Computed values

| compound | space group | system | functional | theoretical E_gap [eV] | expt. |
|---|---|---|---|---|---|
| FeSi-type RuSi | - | - | DFT-PBE | 0.22 | band gap 0.31 eV (activated resistivity) |
| BN | #216 | - | GW (G0W0@PBE) | 6.07 | band gap 6.0 eV (cubic (zincblende), indirect) |
| Al2Si2Sr | #164 | under biaxial strain of +3% in the (0001) plane, other dimensions fixed | PBE+D3(BJ) | 0.00 | - |
| HV2 | #21 | - | LAK | 0.00 | VH0.5 (alloy): band gap 0 eV (a metal, no gap) |
| IrRu5 | #155 | uniaxial ε_[11-20] = -3%, ε⊥ = 0 | vdW-DF-C09 | 0.00 | - |
| rock-salt LiBr | Fm-3m | - | DFT (r2SCAN) | 5.84 | band gap 7.6 eV (rock salt, mostly low-temperature values) |
| Be2Si | #225 | under biaxial strain of +1% in the (001) plane, other dimensions fixed | DFT-PBEsol | 0.00 | - |
| AlGaIn2N4 | #156 | (0001)-plane biaxial strain: -0.8% | HSE06@PBE | 1.49 | - |